At the LC-ωPBE level, rhombohedral tetracesium lead hexabromide (lattice parameters and atomic positions from r2SCAN+rVV10) shows a calculated min. direct gap of 9.42 eV. When Cs4PbBr6 (R-3c) is measured, the optical gap is 3.9 eV (Pb2+ A-band transition energy).

According to r2SCANh, spinel CdCr2Se4 (Fd-3m) has a G (polycrystalline average) of 29.4 GPa, a polycrystalline elastic modulus E of 78.1 GPa, a Poisson's ratio of a randomly oriented polycrystal of 0.326, a C11 of 100 GPa, a C12 of 62.2 GPa and a C13 of 62.2 GPa.

According to r2SCANh, spinel cadmium iron oxide (geometry optimized at the r²SCAN+U level) has a calculated min. direct gap of 2.90 eV. Experiment gives CdFe2O4 (alloy, Fd-3m) a smallest direct gap of 2.1 eV (film, 130 nm, optical absorption).

At the optB88-vdW level, spinel FeCr2S4 (Fd-3m) shows a lattice parameter a of 9.896 angstrom. In experiments on FeCr2S4 (Fd-3m), a = 9.998 Å (295 K, high-resolution synchrotron powder diffraction).

According to DFT-PBEsol, Co2FeSi (Fm-3m) has a spin moment per Co atom of 1.31 μB and a spin moment per Fe atom of 2.68 μB. Experiment gives it an ordered moment of 1.2 μB (L2_1 full Heusler, for Co, 300 K, XMCD at L2) and an ordered moment of 2.6 μB (L2_1 full Heusler, for Fe, 300 K, XMCD at L2).

At the r2SCAN+D3 level, MnP-type nickel monosilicide shows a bulk modulus K of 186 GPa. In experiments on it, the bulk modulus is 165 GPa (powder, 300 K, synchrotron X-ray diffraction in a diamond anvil cell).

At the RPBE level, TaFe2 (P63/mmc) shows a lattice parameter a of 4.824 angstrom and a length of lattice vector c of 7.952 angstrom. As measured, it has a = 4.8, c = 7.84 Å (MgZn2 type (C14)).

At the vdW-DF-cx level, CdCl2-type nickelous iodide (R$\bar{3}$m) (remark: in its own antiferromagnetic order) shows a magnetization M of 0.00 Bohr magnetons per atom.

According to DFT-HSE06, CsCl-type MgAg has a bulk modulus K of 64 GPa. As measured, it has a bulk modulus of 64.8 GPa (beta', single crystal, 350 K, from single-crystal elastic constants).

At the PBE+D3 level, orthorhombic indium orthovanadate (Cmcm) shows a calculated min. direct gap of 3.06 eV.

According to r2SCAN+D4, clinopyroxene calcium magnesium disilicate has a static ε$_r$ of 8.0. In experiments on CaMgSi2O6 (C2/c), the static permittivity is 10 (diopside).

According to DFT-HSE06, Lu (P63/mmc) has a G (polycrystalline average) of 37.6 GPa, a polycrystalline elastic modulus E of 89.4 GPa, a Poisson's ratio of a randomly oriented polycrystal of 0.188, a C11 of 98.1 GPa, a C12 of 32.8 GPa and a C13 of 13.7 GPa. In experiments on it, the shear modulus is 27.1 GPa, the Young's modulus is 68.6 GPa (hcp, 300 K), the Poisson's ratio is 0.261 (hcp), the C11 is 88.06 GPa (hcp, single crystal, 198 K), the C12 is 32 GPa (hcp, single crystal, 300 K) and the C13 is 27.8 GPa (hcp, single crystal, 198 K).